Simulation summary

formula & space group & system & functional & remark & result & experiment \\
\hline
La2Ni4B5 & C2/m & no spin & GGA-PBE & - & calculated band gap 0.00 eV & - \\
FeV2O6 & C2/m & - & r²SCAN+U & - & calculated least direct gap 1.43 eV & - \\
CoH$_5$Sr$_2$ & P4/nmm & gap: HSE06, wavelength: 589, thickness: 500 & r²SCAN with independent particles and HSE06's gap, where absorption reaches 1 per μm & by direct transitions alone, 0.20 eV above the indirect gap & photon energy at which absorption reaches 1 per μm 1.24 eV & - \\
Ni$_2$WZn & Fm-3m & - & r²SCAN & - & density 12.30 g/cm³; energy above competing phases 200 meV/atom; cohesive energy 4.64 eV/atom; states at Fermi level 0.51 per eV per atom & - \\
FK & Fm-3m & non-spin-polarized & r²SCAN+rVV10 & - & density 2.62 g/cm³; cohesive energy 3.87 eV/atom & FK (Fm-3m): density 2.505 g/cm³, cohesive energy 3.77 eV per atom (enthalpy of atomisation) \\
B$_3$Re$_4$V$_3$ & P6$_3$mc & - & r²SCAN & - & volume 11.4 Å³ per atom & - \\
UAu2Be2 & Fmmm & - & GGA-PBE & - & density 12.73 g/cm³; energy above competing phases 105 meV/atom; cohesive energy 4.08 eV/atom; states at Fermi level 1.11 per eV per atom & - \\
SeTe$_3$W$_2$ & Pmn2$_1$ & non-spin-polarized & r²SCAN+rVV10 & - & energy of formation -0.23 eV per atom & - \\
FeMn$_2$Si & F-43m & - & GGA-PBE & - & net moment 0.00 μB per atom & - \\
KCoS2 & P21/c & - & r²SCAN & - & density 2.77 g/cm³; energy above competing phases 47 meV/atom; cohesive energy 3.67 eV/atom; states at Fermi level 0.20 per eV per atom & - \\
Al$_2$Mg$_3$Ni$_2$O$_8$ & C2/m & - & a study of an altermagnet's splitting in HSE06 (with r²SCAN+U's k-mesh correction) & from a coarse k-mesh & mean altermagnetic splitting in HSE06 0.090 eV & - \\
Cs$_3$F$_5$Sn & Cm & - & r²SCAN+rVV10 & - & energy of formation -2.81 eV per atom & - \\
K2MoO4 & C2/m & - & r²SCAN & - & density 3.12 g/cm³; energy above competing phases -135 meV/atom; cohesive energy 4.95 eV/atom & density 3.105 g/cm³ (monoclinic, X-ray powder diffraction) \\
GaNa$_3$P$_4$Sr$_3$ & P6$_3$mc & - & r²SCAN+rVV10 & - & volume 25.2 Å³ per atom & volume 25.49 Å³/atom (diffraction) \\
BMnSi & Cmcm & non-spin-polarized & r²SCAN & - & energy of formation 0.02 eV per atom & - \\
LiCuS & F-43m & - & GGA-PBE & - & density 3.94 g/cm³; energy above competing phases 25 meV/atom; cohesive energy 3.46 eV/atom & - \\
LaO$_4$RuSr & I4mm & - & r²SCAN & - & volume 13.8 Å³ per atom & - \\
AsPd & Fm-3m & - & r²SCAN & - & energy of formation -0.11 eV per atom & - \\
CaFeO2Br & C2/m & - & r²SCAN+U & - & density 4.00 g/cm³; energy above competing phases -16 meV/atom & - \\
F$_6$KMnZn & Fddd & - & a test of r²SCAN's magnetic order (no splitting calculated) & - & mean altermagnetic splitting in HSE06 0.000 eV & - \\
H$_4$OSi & Cc & - & rev-vdW-DF2 & - & energy of formation -0.56 eV per atom & - \\
Cl$_6$K$_3$Lu & R3 & - & GGA-PBE & - & volume 33.3 Å³ per atom & - \\
AlH$_6$Na$_3$ & P2$_1$/c & - & r²SCAN & - & volume 11.2 Å³ per atom & volume 10.59 Å³/atom (diffraction) \\
LiNa$_2$Se$_3$ & Pm & non-spin-polarized & HSE & - & calculated band gap 0.73 eV & - \\